Simulation summary

## CuCo3MoTa [R3m]
HSEsol results
DOS within ~0.2 eV of EF: 0.520 states/eV per atom
DOS spin polarization near EF: -12.60 %
maximum local spin moment: 2.138 Bohr magnetons

## Zr4Ti2VBi [Amm2]
HSE12s results
average volume per atom: 20.7 Å3/atom

## AlCs3F6 [I4/m]
M06-SX results
calculated smallest valence-to-conduction band gap at the same k-point: 8.963 eV

## HgZn5Se6 [P1]
HSE06 results
calculated smallest valence-to-conduction band gap at the same k-point: 1.462 eV
50th-percentile optical transition energy: 5.065 eV

## CdSe [R3m]
N12 results
average volume per atom: 28.5 Å3/atom
experiment: CdSe (P63mc): volume = 28.05 Å³/atom (diffraction)

## Ni2CoNb3Si3 [P3m1]
r2SCAN results
average volume per atom: 15.1 Å3/atom

## Pt2HfSe5Te [P3m1], +1.5% (0001) biaxial strain
LDA results
DOS within ~0.2 eV of EF: 0.193 states/eV per atom

## MgCdCoAs2O8 [P1], +0.8% biaxial strain in the (001) plane
HSE06 results
calculated bandgap: 3.28 eV